DFT results

Fe$_{2}$SrAs$_{2}$(101) surface (space group I4/mmm), 7.4 Å thick layer | SevenNet-0 (machine-learned potential) | surface energy 0.92 J/m2
ZrO2 (space group Pnma), (010) surface, 8.0 Å film | BLYP | ionization energy 7.11 eV
InScYN$_{3}$(100) surface (space group C2/m), 14.7 Å thick layer | DFT (r2SCAN) (remark: doubtful: it includes the strain energy of another functional's geometry) | surface energy 2.42 J/m2
ordered In$_{0.5}$Ga$_{0.5}$S$_{0.5}$Se$_{0.5}$ (space group P3m1), As atom occupying a S lattice site (next to 3 In), substituted fraction x = 1/8 | PBE+D3(BJ) | lattice constant a 3.846 Å | lattice constant c 15.90 Å | mean distance from the doped site to its 3 nearest neighbours 2.572 Å | change in volume per atom -0.102 %
orthorhombic ZnGeN2 (space group Pna21), (100) surface, 13.5 Å film | HSE06@PBE | ionization energy 6.38 eV
fluorite-type PtSn2 (space group Fm-3m), (111) surface, 11.2 Å film | DFT (PBEsol) | density of states within about 0.2 eV of the Fermi level 0.415 states/eV per atom
ordered Ba$_{0.5}$Sr$_{0.5}$Sb$_{3}$ (space group P4/mmm) | DFT (PBE) (remark: doubtful) | density of states within about 0.4 eV of the Fermi level 0.605 states/eV per atom
B$_{2}$AsN (space group P$\bar{4}$m2) | DFT (PBE) | shear modulus (Hill average) 167.8 GPa | Young's modulus (Hill average) 390.6 GPa | energy of mixing from BAs and BN in the F-43m structure 722.6 meV/atom | Poisson's ratio (Hill average) 0.164 | longitudinal speed of sound in a polycrystal 9.380 km/s | transverse speed of sound in a polycrystal 5.948 km/s
Li$_{3}$Mn$_{2}$La (space group P6/mmm) | vdW-DF-C09 | density of states within about 0.4 eV of the Fermi level 0.817 states/eV per atom | largest spin moment on one atom 3.431 μB
WMoS3Te (space group P3m1), neutral Te-on-Mo antisite, 24-atom cell, from the pure elements | SevenNet-0+D3(BJ) (machine-learned potential) | defect formation energy 3.50 eV
cubic SrF$_{2}$ (space group Fm$\bar{3}$m), In atom occupying a Sr lattice site, substituted fraction x = 1/8 | PBE+D3 | net spin moment of the cell 1 μB | largest spin moment on one atom 0.859 μB
Ni$_{12}$PtPd$_{2}$ (space group C2/m) | DFT (PBE) | energy of formation 0.05 eV/atom
ordered Ga$_{0.5}$Al$_{0.5}$As$_{0.5}$Sb$_{0.5}$(010) surface (space group Cm), 8.4 Å thick layer | DFT (PBE) | calculated smallest direct gap 1.199 eV
B20 CoGe, As atom occupying a Ge lattice site, substituted fraction x = 1/16 | DFT (PBEsol) | substitution energy 0.34 eV
Pt2Mo-type VNi2 (space group Immm), (100) surface, 5.0 Å film | rev-vdW-DF2 (remark: doubtful: it includes the strain energy of another functional's geometry) | surface energy 2.93 J/m2
WGeSi(110) surface (space group I4mm), 11.6 Å thick layer | DFT (r2SCAN) (remark: doubtful: it includes the strain energy of another functional's geometry) | surface energy 2.14 J/m2
ZnCd$_{2}$Te$_{3}$ (space group P3m1), neutral missing Cd atom (site 2 of 2), simulation box of 24 atoms | DFT (PBE) (remark: doubtful: the moment doesn't fit the electron count, so bands are partly filled on this k-mesh) | net spin moment of the cell 0.740 μB | largest spin moment on one atom 0.054 μB
Ca$_{3}$BN$_{3}$(110) surface (space group P4/mmm), 7.6 Å thick layer | revPBE | ionization energy 2.40 eV
AlB3N4 (space group P-43m) | PW91 (remark: doubtful: it includes the strain energy of another functional's geometry) | energy of mixing from BN and AlN in the F-43m structure 291.4 meV/atom
Ta2NbWMo2 (space group Cmm2), (010) surface, 4.6 Å film | r2SCAN+D3(BJ) (remark: doubtful: it includes the strain energy of another functional's geometry) | surface energy 3.21 J/m2
ordered Ta$_{0.5}$Nb$_{0.5}$Fe$_{2}$Al(11$\bar{2}$0) surface (space group R$\bar{3}$m), 4.2 Å thick layer | DFT (PBE) (remark: doubtful) | work function 4.52 eV
Bi$_{5}$SbSeTe$_{5}$ (space group P3m1), neutral missing Bi atom (site 1 of 5), 36 atoms per supercell, pure elements as reference | PBEsol+D3 (remark: doubtful: it includes the strain energy of another functional's geometry) | defect formation energy 1.86 eV
rock-salt HfC (space group Fm-3m), (110) surface, 8.2 Å film | DFT (PBE) | work function 3.76 eV; vs measured: HfC (Fm-3m): work function 4.63 eV
Al$_{3}$CuNiIr (space group P4mm) | BLYP | density of states within about 0.2 eV of the Fermi level 0.251 states/eV per atom
2H β-GaSe, free-standing 2D crystal, 4-layer | PBE+D3 | ionization energy 5.18 eV; vs measured: GaSe (phase not stated): ionisation energy 5.4 eV
Al$_{2}$GaB$_{2}$N$_{5}$ (space group R3m), C atom occupying a N lattice site (site 3 of 5), with 6.67% carbon | vdW-DF-cx (remark: doubtful) | net spin moment of the cell 0.999 μB
In, (001) surface slab, ~13 Å thick, outermost In replaced by Zn | DFT (PBEsol) (remark: doubtful) | density of states within about 0.2 eV of the Fermi level 0.404 states/eV per atom
PdSr$_{2}$O$_{3}$ (space group Immm) | MACE-MPA-0 (machine-learned potential) | energy of formation -2.18 eV/atom
TaVC$_{2}$ (space group I4$_{1}$/amd) | DFT (PBEsol) | density of states within about 0.4 eV of the Fermi level 0.504 states/eV per atom
hexagonal Laves phase Al$_{2}$Zr | MACE-MPA-0 (machine-learned potential) | energy of formation -0.53 eV/atom; vs measured: formation enthalpy -169 kJ/mol (give or take 0.023, at 298 K, by solution calorimetry)
ordered Sn$_{0.75}$Ge$_{0.25}$O$_{2}$ (space group P2/m), neutral interstitial Li, simulation box of 24 atoms | LAK | calculated widest gap near the Fermi level 1.532 eV | calculated gap between filled and empty levels 0.000 eV
NbTa$_{2}$C$_{3}$(001) surface (space group Immm), 9.5 Å thick layer | DFT-LDA (remark: doubtful: it includes the strain energy of another functional's geometry) | surface energy 3.82 J/m2